Cs2MnTe2 (Ibam): theory against experiment

Volume
- calculated, r2SCAN meta-GGA: 44.27 Å³/atom
- calculated, r2SCAN+rVV10: 42.77 Å³/atom
- calculated, DFT (PBEsol): 42.01 Å³/atom
- calculated, MACE-MPA-0 (machine-learned potential): 44.86 Å³/atom
- calculated, DFT (PBE): 44.49 Å³/atom
- experiment: 43.20 Å³/atom (diffraction)